Simulation summary

According to HSE, K₂NiP₂ (space group Pnma) has a computed minimum direct energy gap of 1.89 eV.

At the r2SCAN+U level, CoTcO₄ (space group C2/m) shows a computed minimum direct energy gap of 0.54 eV.

At the HSE level, CaH2 (space group Fm-3m) shows a computed minimum direct energy gap of 4.17 eV.

At the r2SCAN+D4 level, Cl₂·H₂O (space group P2₁) shows a computed minimum direct energy gap of 3.18 eV.

According to r²SCAN, ZnCoCr4S8 (space group F-43m) has a computed minimum direct energy gap of 1.02 eV.

According to HSE, BaBiCuS₃ (space group P4/nmm) has a computed minimum direct energy gap of 0.78 eV.

According to r2SCAN+U+rVV10, Rb₃Fe₄Cl₁₂ (space group R3̄) has a computed minimum direct energy gap of 1.60 eV.

At the HSE level, CoP2 (space group P21/c) shows a computed minimum direct energy gap of 0.77 eV. As measured, it has a band gap of 0.34 eV (powder, temperature dependence of resistivity).

At the HSE level, BaPb₂I₆ (space group R3̄) shows a computed minimum direct energy gap of 3.73 eV.

According to HSE, LiAl₂SbO₆ (space group Pmn2₁) has a computed minimum direct energy gap of 5.46 eV.

According to HSE, Tl₃PaS₄ (space group I4̄3m) has a computed minimum direct energy gap of 1.77 eV.

According to r2SCAN+rVV10, ThZrCl₈ (space group C2) has a computed minimum direct energy gap of 3.18 eV.

According to r²SCAN, Sr2Pb2GdCu3O8 (space group P4/mmm) has a computed minimum direct energy gap of 0.61 eV.

According to r2SCANh, BaHgO₂ (space group P6₃/mmc) has a computed minimum direct energy gap of 4.07 eV, a theoretical density of 6.69 g/cm³ and an energy relative to competing phases of 38 meV/atom.

According to HSE, antifluorite Mg₂Pb has a computed minimum direct energy gap of 0.65 eV.

At the HSE level, NaAgO (space group P4₂/ncm) shows a computed minimum direct energy gap of 2.03 eV.

According to r²SCAN, CsAu₃S₂ (space group P6₃/mmc) has a computed minimum direct energy gap of 1.85 eV and a computed band-gap energy (incl. SOC) of 1.68 eV.

According to r2SCAN+rVV10, spinel CdIn₂Se₄ (space group Fd3̄m) has a computed minimum direct energy gap of 0.92 eV. When CdIn2Se4 (pseudocubic, P-42m) is measured, the smallest direct gap is 1.72 eV (300 K, optical).

At the r²SCAN level, LuSbO₄ (space group P2/c) shows a computed minimum direct energy gap of 3.26 eV.

At the HSE level, SrSiOS2 (space group P21) shows a computed minimum direct energy gap of 5.47 eV.

According to HSE, Li₂HfN₂ (space group P3̄m1) has a computed minimum direct energy gap of 3.88 eV, a theoretical density of 7.43 g/cm³ and an energy relative to competing phases of -113 meV/atom.

At the HSEsol level, LiScSe₂ (space group P3̄m1) shows a computed minimum direct energy gap of 2.90 eV and a theoretical density of 4.36 g/cm³.

At the r2SCAN+rVV10 level, CuAlP₂Se₆ (space group P3̄1c) shows a computed minimum direct energy gap of 1.14 eV.

According to r2SCAN+U+rVV10, α-Sr₂CrO₄ has a computed minimum direct energy gap of 0.65 eV. Experimentally, Sr2CrO4 (I4/mmm) has a band gap of 0.3 eV (film, in-plane optical conductivity).